Formula & Symmetry & Case & Functional & Result & observed \\
\hline
Pb3SnSeTe2S & Pmm2, No. 25 & Pmm2-type order, 46% pairs of dissimilar atoms & HSE & cell parameter a 4.400 Å; unit cell dimension b 6.318 Å; c-axis lattice parameter 8.856 Å; density 7.464 g cm⁻³; average nearest-neighbor distance ⟨d_NN⟩ 3.042 Å & - \\
TlCu3Se2 & C2/m, No. 12 & - & HSE & cell parameter a 15.23 Å; unit cell dimension b 4.008 Å; c-axis lattice parameter 8.578 Å; density 7.539 g cm⁻³; average nearest-neighbor distance ⟨d_NN⟩ 2.564 Å; conventional-cell β 111.5 ° & - \\
BeCd5Te6 & P3m1, No. 156 & under biaxial strain of -2.4% in the (11-20) plane & r²SCAN & cell parameter a 4.471 Å; c-axis lattice parameter 21.98 Å; density 5.689 g cm⁻³; average nearest-neighbor distance ⟨d_NN⟩ 2.712 Å; shortest Cd nearest-neighbour distance 2.788 Å; maximum first-shell bond length around cadmium 2.805 Å & - \\
Ge7Si2C & R3m, No. 160 & - & r²SCAN & cell parameter a 3.833 Å; c-axis lattice parameter 47.17 Å; density 4.785 g cm⁻³; average nearest-neighbor distance ⟨d_NN⟩ 2.296 Å; shortest Ge nearest-neighbour distance 2.003 Å; maximum first-shell bond length around germanium 2.438 Å & - \\
Sc4P2SbAsO16 & Immm & -2.4% uniaxial strain along [010] & r²SCAN & cell parameter a 6.358 Å; unit cell dimension b 6.517 Å; c-axis lattice parameter 11.77 Å; density 4.728 g cm⁻³; average nearest-neighbor distance ⟨d_NN⟩ 1.807 Å; shortest Sb nearest-neighbour distance 1.891 Å & - \\
C8H12Cl4N4O2V2 & P-1 & at 1 GPa & r2SCAN+D3(BJ) & cell parameter a 6.465 Å; unit cell dimension b 7.464 Å; c-axis lattice parameter 8.487 Å; density 1.921 g cm⁻³; average nearest-neighbor distance ⟨d_NN⟩ 1.325 Å; shortest Cl nearest-neighbour distance 2.337 Å & C8H12Cl4N4O2V2 (P-1): a = 7.024, b = 8.139, c = 8.712 Å (single crystal, 120 K, single-crystal X-ray diffraction, on the paper's own axes) \\
Hf3PtSe8 & P-3m1, No. 164 & under biaxial strain of -1.5% in the (0001) plane & r2SCAN+D3(BJ) & cell parameter a 3.676 Å; c-axis lattice parameter 24.32 Å; density 7.949 g cm⁻³; average nearest-neighbor distance ⟨d_NN⟩ 2.611 Å; shortest Hf nearest-neighbour distance 2.648 Å; maximum first-shell bond length around hafnium 2.648 Å & - \\
Sn5S2SeTe2 & R-3m, No. 166 & - & r²SCAN & cell parameter a 4.304 Å; c-axis lattice parameter 52.36 Å; density 5.883 g cm⁻³; average nearest-neighbor distance ⟨d_NN⟩ 3.003 Å; shortest Te nearest-neighbour distance 3.150 Å; maximum first-shell bond length around tellurium 3.151 Å & - \\
Mn3Fe4HgO12 & C2/m, No. 12 & - & PBE+U & cell parameter a 10.68 Å; unit cell dimension b 7.476 Å; c-axis lattice parameter 7.534 Å; conventional-cell β 134.8 ° & - \\
SnBrI & Pnma & +1% biaxial strain in the (001) plane & r2SCAN+rVV10 & cell parameter a 8.951 Å; unit cell dimension b 4.412 Å; c-axis lattice parameter 10.52 Å; density 5.206 g cm⁻³; average nearest-neighbor distance ⟨d_NN⟩ 2.867 Å; shortest I nearest-neighbour distance 3.072 Å & - \\
CoAg2Ni6Cu6 & Fmm2 & - & GGA-PBEsol & cell parameter a 3.622 Å; unit cell dimension b 10.88 Å; c-axis lattice parameter 17.68 Å; density 9.613 g cm⁻³; average nearest-neighbor distance ⟨d_NN⟩ 2.459 Å; shortest Ag nearest-neighbour distance 2.529 Å & - \\
CoIr2Ge4 & C2/m, No. 12 & - & r²SCAN & cell parameter a 12.41 Å; unit cell dimension b 3.007 Å; c-axis lattice parameter 6.290 Å; density 11.46 g cm⁻³; average nearest-neighbor distance ⟨d_NN⟩ 2.431 Å; conventional-cell β 115.0 ° & - \\
Au2Al2C3 & R3m, No. 160 & under an applied pressure of 4.5 GPa & r²SCAN & cell parameter a 3.361 Å; c-axis lattice parameter 27.86 Å; density 8.848 g cm⁻³; average nearest-neighbor distance ⟨d_NN⟩ 1.989 Å; shortest Al nearest-neighbour distance 1.946 Å; maximum first-shell bond length around aluminum 2.088 Å & - \\
neptunium disilicide & C2/c, No. 15 & under biaxial strain of +1.5% in the (001) plane & GGA-PBEsol & cell parameter a 5.569 Å; unit cell dimension b 5.563 Å; c-axis lattice parameter 7.458 Å; density 9.050 g cm⁻³; average nearest-neighbor distance ⟨d_NN⟩ 2.519 Å; shortest Np nearest-neighbour distance 2.998 Å & unstrained NpSi2 (I41/amd): density 9.08 g/cm³ (X-ray) \\
In3Se4 & R-3m, No. 166 & under an applied pressure of 2 GPa & r2SCAN+D3(BJ) & cell parameter a 3.960 Å; c-axis lattice parameter 37.25 Å; density 6.501 g cm⁻³; average nearest-neighbor distance ⟨d_NN⟩ 2.706 Å; shortest In nearest-neighbour distance 2.632 Å; maximum first-shell bond length around indium 2.805 Å & In3Se4 (layered rhombohedral, R-3m) at ambient pressure: a = 3.964, c = 39.59 Å \\
SrAg2GeS2Se2 & P1, No. 1 & under biaxial strain of -1% in the (010) plane & r²SCAN & cell parameter a 6.867 Å; unit cell dimension b 7.230 Å; c-axis lattice parameter 7.769 Å; density 5.150 g cm⁻³; average nearest-neighbor distance ⟨d_NN⟩ 2.438 Å; shortest S nearest-neighbour distance 2.220 Å & - \\
Hf3TiRh4Si4 & Pm & - & r²SCAN & cell parameter a 6.435 Å; unit cell dimension b 3.877 Å; c-axis lattice parameter 7.366 Å; density 10.01 g cm⁻³; average nearest-neighbor distance ⟨d_NN⟩ 2.523 Å & - \\
IrCo11 & P-62m, No. 189 & - & r²SCAN & cell parameter a 4.346 Å; c-axis lattice parameter 8.087 Å; density 10.55 g cm⁻³; average nearest-neighbor distance ⟨d_NN⟩ 2.466 Å & - \\
Zr2Pt2Te3Se5 & Pm & - & r2SCAN+rVV10 & cell parameter a 6.669 Å; unit cell dimension b 3.853 Å; c-axis lattice parameter 11.98 Å; density 7.285 g cm⁻³; average nearest-neighbor distance ⟨d_NN⟩ 2.659 Å; conventional-cell β 90.09 ° & - \\
Mg2Cu4SiGeS6Se2 & Cm & - & r²SCAN & cell parameter a 10.49 Å; unit cell dimension b 7.740 Å; c-axis lattice parameter 7.750 Å; density 3.979 g cm⁻³; average nearest-neighbor distance ⟨d_NN⟩ 2.267 Å; conventional-cell β 90.50 ° & - \\
Cs3Au2I & P4/mmm & - & r²SCAN & cell parameter a 4.412 Å; c-axis lattice parameter 13.14 Å; density 5.971 g cm⁻³; average nearest-neighbor distance ⟨d_NN⟩ 3.784 Å & - \\
Hf2Ti4NiSb & Pm, No. 6 & under biaxial strain of -0.8% in the (100) plane & r²SCAN & cell parameter a 5.214 Å; unit cell dimension b 5.122 Å; c-axis lattice parameter 5.209 Å; density 8.701 g cm⁻³; average nearest-neighbor distance ⟨d_NN⟩ 2.572 Å; shortest Ti nearest-neighbour distance 2.442 Å & - \\
MgCd2Zn3S6 & P3m1 & -1% biaxial strain in the (11-20) plane & HSE & cell parameter a 3.943 Å; c-axis lattice parameter 19.38 Å; density 4.023 g cm⁻³; average nearest-neighbor distance ⟨d_NN⟩ 2.392 Å; shortest S nearest-neighbour distance 2.329 Å; maximum first-shell bond length around sulfur 2.522 Å & - \\
Hg3Zn3S2Se4 & P3m1 & - & GGA-PBEsol & cell parameter a 4.087 Å; c-axis lattice parameter 20.32 Å; density 6.655 g cm⁻³; average nearest-neighbor distance ⟨d_NN⟩ 2.468 Å & - \\
Hf2ZrSeTe5 & P3m1, No. 156 & - & r2SCAN+D3(BJ) & cell parameter a 3.930 Å; c-axis lattice parameter 20.03 Å; density 7.221 g cm⁻³; average nearest-neighbor distance ⟨d_NN⟩ 2.838 Å & - \\
MgLa2MnO6 & R-3, No. 148 & - & GGA-PBEsol & cell parameter a 5.490 Å; c-axis lattice parameter 13.16 Å; density 6.573 g cm⁻³; average nearest-neighbor distance ⟨d_NN⟩ 2.006 Å & - \\
Sn7S5Se2 & R-3m, No. 166 & under an applied pressure of 4 GPa & r²SCAN & cell parameter a 4.067 Å; c-axis lattice parameter 69.60 Å; density 5.743 g cm⁻³; average nearest-neighbor distance ⟨d_NN⟩ 2.868 Å; mean Sn-site bond distance (CN = 6) 2.874 Å & - \\
Cs2Rb2HgSb2 & R-3m, No. 166 & under biaxial strain of +2% in the (0001) plane & HSE & cell parameter a 6.531 Å; c-axis lattice parameter 31.42 Å; density 3.781 g cm⁻³; average nearest-neighbor distance ⟨d_NN⟩ 3.363 Å; shortest Sb nearest-neighbour distance 2.671 Å; maximum first-shell bond length around antimony 2.671 Å & - \\
SiP & R3m & - & r2SCAN+D3(BJ) & cell parameter a 3.507 Å; c-axis lattice parameter 22.89 Å; density 2.413 g cm⁻³; average nearest-neighbor distance ⟨d_NN⟩ 2.257 Å & SiP (Cmc21): density 2.4 g/cm³ (powder) \\
C6F15P & R-3 & at 6 GPa & HSE06+D3 & cell parameter a 12.65 Å; c-axis lattice parameter 9.742 Å; density 2.862 g cm⁻³; average nearest-neighbor distance ⟨d_NN⟩ 1.359 Å; shortest C nearest-neighbour distance 1.322 Å; maximum first-shell bond length around carbon 1.351 Å & C6F15P (R-3) at ambient pressure: a = 13.459, c = 10.811 Å (100 K, diffraction) \\
C6H4F8N2O6 & P-1, No. 2 & - & HSE06+D3 & cell parameter a 5.022 Å; unit cell dimension b 6.321 Å; c-axis lattice parameter 9.010 Å; density 2.086 g cm⁻³; average nearest-neighbor distance ⟨d_NN⟩ 1.260 Å; shortest O nearest-neighbour distance 1.199 Å & - \\
NaSn2As2 & R-3m, No. 166 & - & GGA-PBEsol & cell parameter a 4.004 Å; c-axis lattice parameter 27.52 Å; density 5.351 g cm⁻³; average nearest-neighbor distance ⟨d_NN⟩ 2.764 Å; shortest Sn nearest-neighbour distance 2.686 Å; maximum first-shell bond length around tin 2.686 Å & a = 4.006, c = 27.581 Å (diffraction) \\